Calculations on ZrMo2N [P4/nmm] with r²SCAN yield an e-ph resistivity at room temperature (I ∥ ab) of 18.95 μΩ-cm, a phonon-limited electrical resistivity ρ_c at room temperature of 58.44 μΩ-cm, a λ_e-ph of 0.688 and an average distance an electron travels between collisions at room temperature of 7.588 nm.

With GGA-PBEsol, we obtain for tetragonal AgMg2GaSe4 (silver magnesium gallium selenide) [I-42m, tetragonal] a bulk modulus K of 53 GPa.

Calculations on FrInO2 [I-42d] (-1% uniaxial strain along [100]) with GGA-PBEsol (remark: without LO-TO splitting) yield a maximum zone-center phonon frequency (no LO-TO splitting) of 660 cm⁻¹.

Calculations on orthorhombic CaMgAu2Ga intermetallic [F222, orthorhombic] with r²SCAN yield a V/N of 21.1 Å³ per atom.

Calculations on triclinic Zn2LiNa3Ge2Se8 [P1, triclinic] with r²SCAN yield a Debye temperature from elastic constants of 185.7 K.

Calculations on Mg3ZnS4 [P-43m] with r²SCAN yield a minimum optical phonon frequency ω_min at the Γ point (imaginary modes negative) of 110.0 cm⁻¹, an average ε_∞ of 4.130, a polarization-averaged long-wavelength refractive index of 2.032 and a n_e − n_o of 0.000.

Calculations on tetragonal KCaSb (potassium calcium antimonide) [P4/nmm, tetragonal] with GGA-PBEsol yield a v_t (polycrystal) of 1.832 km s⁻¹ and a Debye temperature from elastic constants of 180.9 K.

With r²SCAN, we obtain for orthorhombic Zr2CuAl intermetallic [Pmmm, orthorhombic] a crystal density of 6.259 g/cm3, a mean nearest-neighbor separation of 2.832 Å, a unit-cell edge length a of 3.176 Å, a cell length b of 3.977 Å, a lattice constant c of 5.733 Å and an average of the 12 shortest interatomic distances from the Cu site of 2.943 Å.

Calculations on WMoSn [I4/mmm] (+1% biaxial strain in the (001) plane) with r²SCAN yield a DOS within ~0.2 eV of E_F of 0.308 states/eV per atom, an E_strain of 3.953 meV per atom and an average of the two in-plane principal stresses (tension taken as positive) of 3.381 GPa.

With GGA-PBEsol, we obtain for A-type yttrium sesquioxide [P-3m1, trigonal] (8 GPa) a V/N of 12.6 Å³ per atom. When Y2O3 (Ia-3) at ambient pressure is measured, the volume is 14.81 Å³/atom (diffraction).

With HSE06, we obtain for rhombohedral Au3Sn2Pb intermetallic [R32, rhombohedral] an E_form of -0.10 eV per atom.

Calculations on Zr2WSi2 [P4/mbm] with GGA-PBEsol yield an elastic tensor component C33 of 262.4 GPa, an elastic tensor component C44 of 145.8 GPa, a VRH Poisson's ratio of 0.229, a polycrystalline longitudinal elastic wave velocity v_l of 6.409 km s⁻¹, a v_t (polycrystal) of 3.797 km s⁻¹ and a Debye temperature from elastic constants of 490.1 K.

Calculations on rhombohedral WZnCdMgO6 [R3, rhombohedral] with GGA-PBEsol yield an E_form of -1.95 eV per atom.

Calculations on tetragonal WMoPd4 intermetallic [P4/mmm, tetragonal] with EAM (force field) yield a bulk modulus K of 145 GPa.

With HSE06, we obtain for tetragonal AgLaCuGa2 intermetallic [I-4m2, tetragonal] (remark: doubtful: it includes the strain energy of another functional's geometry) an E_form of -0.45 eV per atom.

With GGA-PBEsol, we obtain for orthorhombic NbTaSb2O10 [Amm2, orthorhombic] a minimum optical phonon frequency ω_min at the Γ point (imaginary modes negative) of 64.41 cm⁻¹, an average ε_∞ of 3.763 and a polarization-averaged long-wavelength refractive index of 1.940.

With TPSSh, we obtain for 3R-gallium monoselenide a calculated bandgap energy of 1.71 eV. Measurements on it find a band gap of 2.0 eV.

Calculations on rhombohedral Nb2V3Al intermetallic [R-3m, rhombohedral] (under biaxial strain of -2.4% in the (11-20) plane) with r²SCAN yield a minimum optical phonon frequency ω_min at the Γ point (imaginary modes negative) of 143.1 cm⁻¹.

With PET-OMAD-S (machine-learned potential), we obtain for rhombohedral Pt4Hg intermetallic [R-3m, rhombohedral] an E_form of 0.05 eV per atom.

Calculations on tetragonal BaTeSe2 [P4mm, tetragonal] (under biaxial strain of -1% in the (001) plane) with WC yield an E_strain of 2.849 meV per atom and an average of the two in-plane principal stresses (tension taken as positive) of -1.509 GPa.

Calculations on orthorhombic ZrSnO4 (zirconium tin oxide) [Cmmm, orthorhombic] with rigid-ion Morse (force field) yield a V/N of 12.4 Å³ per atom.

With HSE06, we obtain for tetragonal Y2ZnIn intermetallic [P4/mmm, tetragonal] a minimum optical phonon frequency ω_min at the Γ point (imaginary modes negative) of 103.3 cm⁻¹.

With GGA-PBEsol, we obtain for tetragonal AgRaSF [P4/nmm, tetragonal] a V/N of 21.4 Å³ per atom.

With SevenNet-l3i5 (machine-learned potential), we obtain for tetragonal AgSc4AlSe8 (silver scandium aluminum selenide) [P-42m, tetragonal] an elastic tensor component C44 of 4.87 GPa, a VRH Poisson's ratio of 0.271, a polycrystalline longitudinal elastic wave velocity v_l of 2.408 km s⁻¹, a v_t (polycrystal) of 1.350 km s⁻¹ and a Debye temperature from elastic constants of 142.9 K.